First-principles data

Q: What does r2SCAN+rVV10 give for trigonal Ge2InSbTe5 [P3m1]?
A: The unit cell dimension a is 4.208 Å, the lattice constant c is 17.42 Å, the ρ_calc is 6.338 g/cc, the nearest-neighbor distance averaged over all atoms is 2.900 Å, the minimum first-shell coordination distance d_min of In is 2.894 Å and the maximum first-shell In–neighbour separation r_max is 3.099 Å.
In experiments on Ge2InSbTe5 (trigonal, P-3m1), the density is 6.4356 g/cm³ (X-ray density from lattice parameters).

Task: estimate the GGA-PBEsol result for Ta2O5 [Pmmn] (+1% biaxial strain in the (100) plane).
Answer: unit cell dimension a 3.815 Å, unit-cell parameter b 13.15 Å, lattice constant c 3.905 Å, ρ_calc 7.494 g/cc, nearest-neighbor distance averaged over all atoms 1.913 Å and minimum first-shell coordination distance d_min of Ta 1.877 Å
When unstrained Ta2O5 (α, orthorhombic (low)) is measured, the density is 8.3 g/cm³.

Task: estimate the GGA-PBEsol result for orthorhombic Ca3VN3 [Cmcm].
Answer: unit cell dimension a 8.427 Å, unit-cell parameter b 10.26 Å, lattice constant c 5.018 Å, ρ_calc 3.264 g/cc and nearest-neighbor distance averaged over all atoms 2.066 Å
Experimentally, Ca3VN3 (Cmcm) has a = 8.544, b = 10.38, c = 5.064 Å (diffraction, on the paper's own axes).

Q: What does GGA-PBE give for trigonal Ta2VC3 [P-3m1] (-2.4% axial strain in the [0001] direction)?
A: The unit cell dimension a is 3.135 Å, the lattice constant c is 7.346 Å, the ρ_calc is 11.92 g/cc, the nearest-neighbor distance averaged over all atoms is 2.170 Å, the minimum first-shell coordination distance d_min of Ta is 2.189 Å and the maximum first-shell Ta–neighbour separation r_max is 2.233 Å.